compound, symmetry, case, functional, remark, result, experiment
YZn12, C2/m, -, DFT-LDA, -, DOS within ~0.4 eV of E_F 0.222 states/eV per atom, -
Sc4AsTe2Se2, C2/m, -, r2SCAN+SOC, -, DOS within ~0.4 eV of E_F 0.373 states/eV per atom; mixing energy relative to Sc4AsSe4 and Sc4AsTe4 in the I4/m structure 23.95 meV atom⁻¹, -
IrRhIn2, P4/mmm, "neutral Rh-on-In antisite, 32-atom cell, from the pure elements", r2SCAN+SOC, doubtful: it includes the strain energy of another functional's geometry, formation energy E_f 1.4 eV, -
Cu2MgSe2, R-3m, "(10-11) surface plane, 10.0 Å film", DFT (PBEsol), -, IP 4.7 eV, -
KCl3 (potassium trichloride), P-1, "tellurium atom occupying a chlorine lattice site (4-fold site), 1 in 24", r2SCAN meta-GGA, -, unit-cell parameter a 5.477 Å; unit-cell edge length b 6.164 Å; c-axis lattice parameter 7.926 Å; mean dopant-site bond length (CN = 2) 2.588 Å; volume change per atom 0.147 %, -
D022 NbAl3, I4/mmm, "Ag substituting for Al (site 1 of 2), 1 in 27", PET-OMAD-S (machine-learned potential), -, substitutional energy 1.1 eV, -
ordered TiPtGe0.25Si0.75, R3m, "neutral silicon vacancy defect (site 1 of 3), 36-atom cell, from the pure elements", DFT (PBEsol), doubtful, formation energy E_f 4.5 eV, -
Mn5Si, P4/mmm, "(110) surface plane, 5.8 Å film", r2SCAN meta-GGA, doubtful, workfunction 4.0 eV, -
SnCs2Br4I2, I4/mmm, -, vdW-DF3-opt1, -, theoretical lowest direct bandgap 0.872 eV, "SnCs2Br4I2 (alloy, Fm-3m): optical gap 1.63 eV (film, UV-vis-NIR absorption edge)"
W3Ta3C2N4, P3m1, -, rMGGAC, -, DOS within ~0.4 eV of E_F 0.177 states/eV per atom, -
WSi4C5, P3m1, -, GFN1-xTB (tight binding), -, DOS within ~0.4 eV of E_F 0.156 states/eV per atom, -
ordered CsRbTe0.5S0.5Se2, Cm, -, HSE06 hybrid DFT, -, calculated density 3.949 g cm⁻³; mean nearest-neighbour distance 2.842 Å; unit-cell parameter a 11.42 Å; unit-cell edge length b 8.012 Å; c-axis lattice parameter 8.390 Å; β angle of the conventional unit cell 91.84 degrees, -
Hg4ZnSe4Te, Imm2, -, DFT (PBEsol), -, compression modulus 51 GPa, -
ordered In0.5Ga0.5As0.75Sb0.25, Pmm2, "mercury atom occupying a gallium lattice site (next to 4 As), 1 in 8", GAM, -, substitutional energy 1.3 eV, -
Al4ZnCu3La2, P-4m2, "neutral aluminum vacancy defect (site 3 of 3), 30-atom cell, from the pure elements", PET-MAD-S 1.6 (machine-learned potential), -, formation energy E_f 1.5 eV, -
LaPS, Pnma, "antimony atom occupying a phosphorus lattice site, 1 in 8", DFT (PBEsol), -, substitutional energy 0.5 eV, -
SnClI, Pnma, "neutral antisite tin on the chlorine sublattice, 24-atom cell", r2SCAN+rVV10, doubtful, total spin moment per cell 0.331 Bohr magnetons; largest local magnetic moment (spin contribution) 0.067 Bohr magnetons, -
MnS2 (manganese disulfide), -, "neutral sulfur vacancy defect in a sheet, 36-atom cell", r2SCAN meta-GGA, doubtful, workfunction 5.8 eV, -
CrBa3N3, P6_3/m, "(0001) surface plane, 10.8 Å film", HSE06 hybrid DFT, doubtful: this k-mesh is coarse for a metal, electron affinity χ 1.7 eV, -
SnNiY, P-62m, "(10-10) surface plane, 6.2 Å film", r2SCAN+rVV10, -, DOS within ~0.2 eV of E_F 0.730 states/eV per atom, -
Co2IrRu2, Cm, -, DFT (PBEsol), -, magnetization M 0.4 μB per atom, -
ordered Cd0.25Zn0.75S0.25Te0.75, Amm2, -, DFT-LDA, -, m_e* 0.09 m₀, -
1T-silicon ditelluride, -, "manganese atom occupying a silicon lattice site, 1 in 9", HSE06 hybrid DFT, -, spin polarization ratio near the Fermi energy 5.04 %; largest local magnetic moment (spin contribution) 3.826 Bohr magnetons, -
NiCuSn2, Pmma, "neutral Ni vacancy, 32-atom cell, from the pure elements", vdW-DF2, doubtful: it includes the strain energy of another functional's geometry, formation energy E_f -0.2 eV, -